crystal, symmetry, system, functional, result, expt.
Tl2ThOF4, "Amm2, #38", -, DFT-HSE06, theoretical minimum direct band gap 3.54 eV, -
K4MgCr2F11, "P4_2/mmc, #131", -, r²SCAN+U, average volume per atom 14.8 Å^3/atom, -
LuMoCS, P63mc, -, DFT-PBE, net magnetic moment μ 0.00 μ_B/atom, -
beryllium metaphosphate, "I-42d, #122", -, DFT-PBE, average volume per atom 12.9 Å^3/atom, BeP2O6 (P21/c): volume 11.51 Å³/atom (diffraction)
NiRu3Rh2, "P-62m, #189", -, DFT-r2SCAN, density 11.96 g cm⁻³; energy above the lowest-energy combination of other phases 97 meV atom⁻¹; cohesive energy per atom 5.65 eV atom⁻¹; total density of states (TDOS) at E_F 1.20 per eV per atom, -
LiNbO3-type magnesium metagermanate, -, -, DFT-r2SCAN, G 119 GPa; Young's modulus (Y) 300 GPa, -
SiNH, "P2_13, #198", -, DFT-r2SCAN, net magnetic moment μ 0.00 μ_B/atom, -
Li3LaBi2, "P-3m1, #164", -, r²SCAN+rVV10, density 6.60 g cm⁻³; energy above the lowest-energy combination of other phases -32 meV atom⁻¹; cohesive energy per atom 3.25 eV atom⁻¹, -
GdO(OH), Pmn21, -, DFT-r2SCAN, formation enthalpy -2.75 eV atom⁻¹, -
C15 HfW2, Fd-3m, -, r²SCAN+rVV10, density 16.75 g cm⁻³; energy above the lowest-energy combination of other phases -157 meV atom⁻¹; cohesive energy per atom 7.98 eV atom⁻¹; total density of states (TDOS) at E_F 0.36 per eV per atom, density 16.8 g/cm³ (approximate)
Co8H, "Fm-3m, #225", -, DFT-r2SCAN, average volume per atom 9.9 Å^3/atom, -
LaHfIr, "P4/nmm, #129", -, DFT-PBE, density 11.38 g cm⁻³; cohesive energy per atom 6.69 eV atom⁻¹; total density of states (TDOS) at E_F 1.21 per eV per atom, -
lanthanum chromate(V), "I4_1/amd, #141", -, DFT-r2SCAN, net magnetic moment μ 0.00 μ_B/atom, -
NaSnAs, "P6_3mc, #186", -, DFT-r2SCAN, average volume per atom 30.2 Å^3/atom, -
thorium brannerite (ThTi2O6), -, -, DFT-r2SCAN, average volume per atom 12.9 Å^3/atom, volume 12.84 Å³/atom (diffraction)
TlYbS2, "R-3m, #166", -, DFT-r2SCAN, maximum on-site magnetic moment 0.71 μ_B; magnetic polarization J 0.00 T; energy by which FM order is favored over the best competing order -12 meV per magnetic atom, -
Rb2NaRhF6, "Fm-3m, #225", -, DFT-r2SCAN, density 4.49 g cm⁻³; energy above the lowest-energy combination of other phases -67 meV atom⁻¹; cohesive energy per atom 3.99 eV atom⁻¹, "density 4.42 g/cm³ (elpasolite, powder)"
LaAlSi, "I4_1md, #109", -, DFT-PBE, bulk modulus 79 GPa, -
Co3Al3Cr2O12, R3, -, r²SCAN+U, G 147.6 GPa; Young's modulus (Y) 368 GPa, -
CsCoFeO4, "I-4, #82", transition: Curie, "r²SCAN+U fit to orders, Monte Carlo", T_C (energy-mapping method) 1500 K, -
KS, P-62m, -, DFT-r2SCAN, bulk modulus 20 GPa, -
tellurium chloride pentafluoride, "P-1, #2", -, r²SCAN+D4, average volume per atom 17.5 Å^3/atom, -
LaPt3, P63/mmc, -, DFT-r2SCAN, net magnetic moment μ 0.00 μ_B/atom, -
samarium manganite, "Pnma, #62", -, "r²SCAN+U fit to orders, Monte Carlo", T_C (energy-mapping method) 132 K, -
Cs2HgPdCl6, "I4/mmm, #139", -, DFT-PBE, net magnetic moment μ 0.00 μ_B/atom, -
MoBrCl3, "P-1, #2", -, r²SCAN+U+rVV10, average volume per atom 25.8 Å^3/atom, -
Cs2SrCeCl6, "R-3m, #166", -, DFT-r2SCAN, maximum on-site magnetic moment 1.53 μ_B; magnetic polarization J 0.06 T; absolute DOS spin polarization at E_F 94 %; energy by which FM order is favored over the best competing order 13 meV per magnetic atom, -
NaAgBi2Te4, "Imma, #74", -, r²SCAN+rVV10, net magnetic moment μ 0.00 μ_B/atom, -
CaCu3Ir4O12, "Im-3, #204", -, DFT-r2SCAN, density 9.54 g cm⁻³; energy above the lowest-energy combination of other phases 57 meV atom⁻¹; cohesive energy per atom 4.89 eV atom⁻¹; total density of states (TDOS) at E_F 0.34 per eV per atom, -
V2O2N, Cc, -, DFT-r2SCAN, density 5.02 g cm⁻³; cohesive energy per atom 6.02 eV atom⁻¹; total density of states (TDOS) at E_F 0.303 per eV per atom, -
LaLuS3, "Cmcm, #63", -, DFT-HSE06, theoretical minimum direct band gap 2.04 eV, -
Ba2Fe6O11, "R3, #146", -, r²SCAN+U, formation enthalpy -1.98 eV atom⁻¹, -